TiNiCo2 (space group P4/mmm, no. 123), under 5 GPa
functional: WC
net magnetization: 0.3 μB/atom

SnZrMoS6 (space group P3m1, no. 156)
functional: HSE06
computed bandgap energy: 0.0 eV

HfZr4Zn (space group P4/mmm, no. 123)
functional: LDA
cell volume per atom: 20 Å³ per atom

Hf4WS4Se6 (space group P3m1, no. 156)
functional: rev-vdW-DF2
cell volume per atom: 23 Å³ per atom

CdMnSe2 (space group Cm, no. 8)
functional: r2SCAN
cell volume per atom: 27 Å³ per atom

CdBH5 (space group C2/c)
functional: GLLB-SC
electron effective mass m*: 0.65 mₑ

Ti6In2N (space group P-3m1, no. 164), under 4.5 GPa
functional: r²SCAN+SOC
cell volume per atom: 16 Å³ per atom

Y2BiS2 (space group I4/mmm, no. 139)
functional: r2SCAN
cell volume per atom: 28 Å³ per atom

BaSc2HfO6 (space group P4/mmm, no. 123)
functional: r2SCAN
cell volume per atom: 13 Å³ per atom

LuAlB2O6 (space group R-3), +2.4% biaxial strain in the (0001) plane
functional: TASK
energy at which optical absorption first reaches 10 per micrometre: 8.080 eV
reflectance at 589 nm: 6.454 %
refractive index at 589 nm: 1.681
absorption index k at 589 nm: 0.000
refractive index at 193 nm: 1.857
absorption index k at 193 nm: 0.000

Föppl-structure LiO, -1.5% uniaxial strain parallel to [1-100]
functional: r2SCAN
computed lowest direct bandgap: 2.734 eV
experiment: unstrained LiO (P63/mmc): optical gap 3.0 eV (powder, 295 K, UV/Vis diffuse reflectance)

Fe3CoN4 (space group P-43m, no. 215), biaxially strained by +1.5% in the (001) plane
functional: OFR2
DOS near EF (about ±0.2 eV): 0.488 states/eV per atom
E(ε) − E(0): 3.656 meV atom⁻¹
direction-averaged in-plane stress σip (positive for tension): 4.339 GPa

TaNbSi2P2 (space group Pm)
functional: r2SCAN
remark: doubtful: the cell's symmetry or starting geometry may have kept it from a lower structure
cell volume per atom: 17 Å³ per atom

LiTaO3 (space group P4/mbm, no. 127)
functional: SevenNet-l3i5 (machine-learned potential)
relative energy E_rel (reference: Cmcm structure): -58.42 meV atom⁻¹

NiAl3 (space group Pmmm)
functional: PET-OMAD-S (machine-learned potential)
cell volume per atom: 14 Å³ per atom

Mn2Fe5Zn (space group I4/mmm)
functional: PBEsol
remark: doubtful
cell volume per atom: 11 Å³ per atom